DFT results

crystal, space group, experiment, functional, result
Rh2Re, Cmcm, -, r²SCAN, first-shell Rh bond distance (max.) 2.766 Å
GaAs, -, volume 22.59 Å³/atom (diffraction), GFN1-xTB (tight binding), average volume per atom 24 A^3/atom